Ti$_{3}$NbFe$_{2}$(110) surface (space group P4/mmm), 10.4 Å film; MACE-MPA-0 (machine-learned potential); γ$_{surf}$ 2.06 J/m²
Ag$_{2}$AlTe$_{3}$ (space group Cc); r2SCAN meta-GGA; shortest interatomic contact 2.608 angstrom
monoclinic GaTe (space group C2/m); HSE06+D3(BJ); calculated largest gap near E$_{F}$ 1.748 eV; calculated ε(lowest unoccupied) − ε(highest occupied) 1.748 eV; vs lab value: band gap 1.8 eV (layered, 0 K)
Y$_{5}$Te, film with its surfaces parallel to the (110) planes, about 13 Å thick; DFT (PBEsol); E$_{vac}$ − E$_{F}$ 3.02 eV
ZrTi$_{2}$VSi$_{8}$ (space group Amm2), neutral Si vacancy (Vac$_\text{Si}$) (next to 8 Si, 2 Ti, 1 V and 1 Zr), 36-atom cell, from the pure elements; r2SCAN+rVV10+SOC (remark: doubtful: it includes the strain energy of another functional's geometry); formation energy 0.87 eV
InGa$_{2}$AlO$_{6}$(11-20) surface (space group R-3), 7.8 Å film; HSE06 hybrid DFT; calculated bandgap energy 3.78 eV
LaAgInGa(110) surface (space group F-43m), 5.0 Å film; r2SCAN meta-GGA; average nearest-neighbor distance ⟨d$_{NN}$⟩ 2.957 angstrom; z$_{max}$ − z$_{min}$ of the slab's atomic positions 3.316 angstrom; shortest interatomic contact 2.934 angstrom
ZnBi$_{2}$MnO$_{6}$ (space group R3); GW (G0W0 from r2SCAN); calculated largest gap near E$_{F}$ 2.443 eV; calculated ε(lowest unoccupied) − ε(highest occupied) 2.443 eV
Y2Pd2Cu3 (space group C2/m), (001) surface, 11.8 Å film; DFT (PBEsol); average DOS within approximately ±0.2 eV of the Fermi level 0.658 states/eV per atom
CuCd$_{2}$InSe$_{4}$ (space group Cm), neutral Cd-on-In antisite defect (Cd$_\text{In}$), 32-atom cell, from the pure elements; PBEsol+D3 (remark: doubtful: it includes the strain energy of another functional's geometry); formation energy 0.58 eV
Sc$_{2}$IrAl (space group Fm-3m), neutral Al vacancy (V$_\text{Al}$), 32-atom cell; DFT (PBEsol); average DOS within approximately ±0.4 eV of the Fermi level 0.475 states/eV per atom
BaScAuTe$_{3}$ (space group Cmcm); DFT (PBEsol); min. optical phonon freq. at Γ (imag. as negative) -30.85 cm-1
In$_{3}$Ga$_{2}$Sb$_{5}$(100) surface (space group I-4m2), 4.5 Å film; MACE-MPA-0 (machine-learned potential); γ$_{surf}$ 0.34 J/m²
VNiSi(010) surface (space group Pnma), 3.5 Å film; BEEF-vdW (remark: doubtful: it includes the strain energy of another functional's geometry); γ$_{surf}$ 2.34 J/m²
Pt$_{2}$Au$_{2}$Cu$_{3}$ (space group P-1), Zn atom occupying an Au lattice site (Zn$_\text{Au}$), 1 in 8; r2SCAN meta-GGA; average DOS within approximately ±0.4 eV of the Fermi level 0.388 states/eV per atom
Pt$_{12}$GaSn$_{3}$ (space group P4/mmm), neutral Sn-on-Pt antisite defect (Sn$_\text{Pt}$) (site 2 of 5), 32-atom cell, from the pure elements; r2SCAN+SOC (remark: doubtful: it includes the strain energy of another functional's geometry); formation energy 2.61 eV
Zr3PdPtNiAl3 (space group P-6); r2SCAN meta-GGA; average DOS within approximately ±0.4 eV of the Fermi level 0.436 states/eV per atom
Ta3Au2 (space group I4/mmm), (001) surface, 22.8 Å film; DFT (PBEsol); γ$_{surf}$ 1.90 J/m²
VSn$_{3}$S$_{4}$Te$_{4}$ (space group P3m1), Sb atom occupying a S lattice site (Sb$_\text{S}$) (site 4 of 4), 1 in 12; PET-OMat-S (machine-learned potential) (remark: doubtful: it includes the strain energy of another functional's geometry); ΔE$_{sub}$ 1.28 eV
Mn$_{2}$Co(001) surface (space group I4$_{1}$/amd), 10.4 Å film; DFT (PBEsol) (remark: not the ground state; doubtful: the cells may be in different spin or electronic states, so their differences needn't come from the stated change); total magnetic moment per atom 0.65 μB/atom
body-centered cubic Au(311) surface, 6.4 Å film; HSE06 hybrid DFT; E$_{vac}$ − E$_{F}$ 5.08 eV; vs lab value: Au (fcc, Fm-3m): work function 5.33 eV
HfZrNb$_{2}$N$_{4}$(11-20) surface (space group P3m1), 6.1 Å film; r2SCAN meta-GGA; average DOS within approximately ±0.2 eV of the Fermi level 0.577 states/eV per atom
La$_{2}$PdZn(100) surface (space group P2$_{1}$/m), 11.1 Å film; rev-vdW-DF2 (remark: doubtful: it includes the strain energy of another functional's geometry); γ$_{surf}$ 0.83 J/m²
Y$_{2}$PtSi$_{3}$ (space group P6/mmm), Zn atom occupying a Si lattice site (Zn$_\text{Si}$), 1 in 12; HSE06 hybrid DFT (remark: doubtful: it includes the strain energy of another functional's geometry); ΔE$_{sub}$ 0.94 eV
CaZnAsCl (space group R-3m); MVS; effective mass of electrons 0.38 mₑ
Zr$_{4}$AgZn (space group P4/mmm), neutral Zn-on-Ag antisite defect (Zn$_\text{Ag}$), 24-atom cell; DFT (PBEsol); average DOS within approximately ±0.4 eV of the Fermi level 0.854 states/eV per atom
MoAl(001) surface (space group Fd-3m), 6.2 Å film; r2SCAN+SOC; E$_{vac}$ − E$_{F}$ 3.96 eV
Ca$_{2}$Ag$_{4}$ZnAl$_{3}$ (space group P-4m2), Pb atom occupying an Ag lattice site (Pb$_\text{Ag}$) (site 3 of 3), 1 in 16; HSE06 hybrid DFT; average DOS within approximately ±0.4 eV of the Fermi level 0.404 states/eV per atom
LaRuCoB$_{2}$(100) surface (space group I-4m2), 7.5 Å film; HSE06 hybrid DFT; average DOS within approximately ±0.2 eV of the Fermi level 0.354 states/eV per atom
brownmillerite Ca$_{2}$Al$_{2}$O$_{5}$, Ti atom occupying an Al lattice site (Ti$_\text{Al}$) (4-fold site), 1 in 8; DFT-LDA; calculated largest gap near E$_{F}$ 2.745 eV; calculated ε(lowest unoccupied) − ε(highest occupied) 0.439 eV
Hg5SeTe4 (space group I-4), (100) surface, 20.3 Å film; r2SCAN+D3(BJ); CBM depth below vacuum 4.61 eV
Ba2GeBi5 (space group I4mm); r2SCAN meta-GGA; unit-cell parameter a 7.092 angstrom; c lattice constant 10.91 angstrom